DFT results

In experiments on undoped GaTaO4 (P2/c), the band gap is 4.61 eV (powder, diffuse reflectance). At the HSE level, niobium on the tantalum site in gallium orthotantalate (I4_1md) (1 in 8) shows a computed largest energy gap near the Fermi level of 3.964 eV and a computed highest occupied to lowest unoccupied eigenvalue gap of 3.964 eV.